First-principles data

With DFT (LDA), we obtain for Ba2GeMg6Si2 (space group Amm2, No. 38) a D(E) averaged from about 0.4 eV below to about 0.4 eV above E_F of 0.387 states/eV per atom.

With DFT (LDA), we obtain for AlCaGaPd5 (space group Cmmm, No. 65) a D(E) averaged from about 0.4 eV below to about 0.4 eV above E_F of 0.346 states/eV per atom.

With DFT (LDA), we obtain for CsUAuTe3 (space group Cmcm) a D(E) averaged from about 0.4 eV below to about 0.4 eV above E_F of 1.166 states/eV per atom, a spin polarization near E_F of 98.37 % and a highest spin magnetic moment among all atomic sites of 1.988 μ_B.

Calculations on Cr5MgTe8 (space group F-43m, No. 216) with DFT-r2SCAN yield a D(E) averaged from about 0.4 eV below to about 0.4 eV above E_F of 0.244 states/eV per atom, a spin polarization near E_F of 90.44 % and a highest spin magnetic moment among all atomic sites of 3.506 μ_B.

With PBEsol+SOC, we obtain for Ba6CuNi (space group P-31c, No. 163) a D(E) averaged from about 0.4 eV below to about 0.4 eV above E_F of 0.980 states/eV per atom.

With r2SCAN+SOC, we obtain for Ag2Ca3Ir2N2Sr (space group Pmma, No. 51) a D(E) averaged from about 0.4 eV below to about 0.4 eV above E_F of 0.377 states/eV per atom and an E − E(Fmmm ordering) of -5.640 meV atom⁻¹.

Calculations on Co3GaVSe8 (space group R3m) with DFT-PBEsol yield a D(E) averaged from about 0.4 eV below to about 0.4 eV above E_F of 0.418 states/eV per atom.

With DFT-PBEsol, we obtain for HfZrV6Ge4 (space group Amm2) (+2.4% biaxial strain in the (001) plane) (remark: doubtful: the average over energy may be far from the value at the Fermi level itself, and can even change the other way) a D(E) averaged from about 0.4 eV below to about 0.4 eV above E_F of 0.635 states/eV per atom.

Calculations on Cr3Se2Te2 (space group C2/m, No. 12) (FM state) with DFT-r2SCAN yield a D(E) averaged from about 0.4 eV below to about 0.4 eV above E_F of 0.276 states/eV per atom, a spin polarization near E_F of 99.37 % and a highest spin magnetic moment among all atomic sites of 3.533 μ_B.

Calculations on As3Bi3Nb4Ta2 (space group Cm, No. 8) ((100)-plane biaxial strain: +1.5%) with DFT-PBEsol yield a D(E) averaged from about 0.4 eV below to about 0.4 eV above E_F of 0.412 states/eV per atom, a strain-induced change in total energy of 6.477 meV atom⁻¹ and a mean in-plane stress σ_∥ (positive = tensile) of 3.586 GPa.

With rev-vdW-DF2, we obtain for CoPtPdCu (space group P4mm) (spins up-up-down) a D(E) averaged from about 0.4 eV below to about 0.4 eV above E_F of 1.187 states/eV per atom, a spin polarization near E_F of -15.43 %, a highest spin magnetic moment among all atomic sites of 1.864 μ_B and a ΔE with respect to the parallel-spin start of 174.7 meV per Co atom.

Calculations on WTiCrC3 (space group P-6m2) (P-6m2 order with 0% unlike pairs) with DFT-HSE06 yield a D(E) averaged from about 0.4 eV below to about 0.4 eV above E_F of 0.273 states/eV per atom, a spin polarization near E_F of 30.31 % and a highest spin magnetic moment among all atomic sites of 0.145 μ_B.

Calculations on Cu3Ni2Pd4Sn3 (space group P3m1, No. 156) (lattice fixed to that of Ni2Ag4Cu3Sn3) with DFT-r2SCAN yield a D(E) averaged from about 0.4 eV below to about 0.4 eV above E_F of 0.531 states/eV per atom.

With SCAN+rVV10, we obtain for B4Ga3N4P3 (space group R3m, No. 160) (4.5 GPa) a D(E) averaged from about 0.4 eV below to about 0.4 eV above E_F of 0.092 states/eV per atom.

Calculations on Ga2ScSe6Y3 (space group Cm, No. 8) (biaxially strained by +1.6% in the (100) plane, cell otherwise fixed) with DFT-HSE06 yield a D(E) averaged from about 0.4 eV below to about 0.4 eV above E_F of 0.401 states/eV per atom, a strain-induced change in total energy of 4.735 meV atom⁻¹ and a mean in-plane stress σ_∥ (positive = tensile) of 1.899 GPa.

With DFT-r2SCAN, we obtain for Au3GeS4 (space group Pmn21, No. 31) a D(E) averaged from about 0.4 eV below to about 0.4 eV above E_F of 0.467 states/eV per atom.

Calculations on MnPd4 (space group P-1, No. 2) (+1% uniaxial deformation along [010]) with DFT-r2SCAN yield a D(E) averaged from about 0.4 eV below to about 0.4 eV above E_F of 0.976 states/eV per atom, a highest spin magnetic moment among all atomic sites of 4.191 μ_B, a strain-induced change in total energy of 0.749 meV atom⁻¹ and a uniaxial stress (tension positive) of 1.485 GPa.

Calculations on Mg6Pt5Rh (space group Cmmm, No. 65) (-4.5% [010] uniaxial strain, lateral dimensions fixed) with DFT-r2SCAN yield a D(E) averaged from about 0.4 eV below to about 0.4 eV above E_F of 0.223 states/eV per atom, a strain-induced change in total energy of 24.12 meV atom⁻¹ and a uniaxial stress (tension positive) of -11.68 GPa.

Calculations on MnCuCo4Sn2 (space group P4/mmm) with PBEsol+SOC yield a D(E) averaged from about 0.4 eV below to about 0.4 eV above E_F of 0.989 states/eV per atom, a highest spin magnetic moment among all atomic sites of 3.007 μ_B and a max. abs. orbital moment on a single atom of 0.045 μ_B.

With PBEsol+SOC, we obtain for CrO6Sn2 (space group P42/mnm, No. 136) a D(E) averaged from about 0.4 eV below to about 0.4 eV above E_F of 0.256 states/eV per atom, a highest spin magnetic moment among all atomic sites of 1.991 μ_B and a max. abs. orbital moment on a single atom of 0.033 μ_B.

With DFT-r2SCAN, we obtain for TiNiSi-type CoMnSi ((001)-plane biaxial strain: +1%) a D(E) averaged from about 0.4 eV below to about 0.4 eV above E_F of 0.316 states/eV per atom, a spin polarization near E_F of -18.01 % and a highest spin magnetic moment among all atomic sites of 3.434 μ_B. In the lab, unstrained CoMnSi (Pnma) shows an ordered moment of 2.6 μB (for Mn, 4.2 K, neutron diffraction).

With AM05, we obtain for IrRh2Pt12 (space group I4/m) a D(E) averaged from about 0.4 eV below to about 0.4 eV above E_F of 1.548 states/eV per atom.

Calculations on ferric antimonate (FeSbO4) (space group I41md, No. 109) (lattice fixed to that of FeBiO4) with DFT-PBEsol yield a D(E) averaged from about 0.4 eV below to about 0.4 eV above E_F of 0.276 states/eV per atom and a highest spin magnetic moment among all atomic sites of 2.725 μ_B.

Calculations on Te8W5 (space group C2/m, No. 12) (lattice fixed to that of Cr5Te8) with LAK yield a D(E) averaged from about 0.4 eV below to about 0.4 eV above E_F of 0.552 states/eV per atom.

With HISS, we obtain for AlCr3Pt12 (space group P4/mmm, No. 123) (remark: doubtful: the run may have ended in a false, metastable or unconverged electronic or spin state) a D(E) averaged from about 0.4 eV below to about 0.4 eV above E_F of 0.479 states/eV per atom, a spin polarization near E_F of 44.12 % and a highest spin magnetic moment among all atomic sites of 3.642 μ_B.

With DFT-HSE06, we obtain for Ba4BiO6 (space group R-3c, No. 167) ((10-10)-plane biaxial strain: +2.4%) a D(E) averaged from about 0.4 eV below to about 0.4 eV above E_F of 0.227 states/eV per atom, a strain-induced change in total energy of 8.759 meV atom⁻¹ and a mean in-plane stress σ_∥ (positive = tensile) of 2.930 GPa.

With DFT-PBEsol, we obtain for Zr4Cu4Si3Ge (space group Pm) (on the lattice of Zr4Ir4Si3Ge) a D(E) averaged from about 0.4 eV below to about 0.4 eV above E_F of 0.467 states/eV per atom.

Calculations on Mo3PtS7Te (space group Pm, No. 6) with r2SCAN+D3(BJ) yield a D(E) averaged from about 0.4 eV below to about 0.4 eV above E_F of 0.137 states/eV per atom.

With OFR2, we obtain for MnPtTiZn (space group I-4m2, No. 119) a D(E) averaged from about 0.4 eV below to about 0.4 eV above E_F of 0.750 states/eV per atom and a highest spin magnetic moment among all atomic sites of 3.080 μ_B.

With DFT-PBEsol, we obtain for ZrPdCuIn (space group P4/nmm) a D(E) averaged from about 0.4 eV below to about 0.4 eV above E_F of 0.380 states/eV per atom.

Calculations on ordered MoSe1.5Te0.5 (space group P-1, No. 2) (P-1 atomic arrangement with 46% mixed pairs) with DFT-r2SCAN yield a D(E) averaged from about 0.4 eV below to about 0.4 eV above E_F of 0.262 states/eV per atom.

Calculations on Co3Ni4RuSi4 (space group P-1, No. 2) ((100)-plane biaxial strain: +2%) with DFT (LDA) yield a D(E) averaged from about 0.4 eV below to about 0.4 eV above E_F of 0.819 states/eV per atom.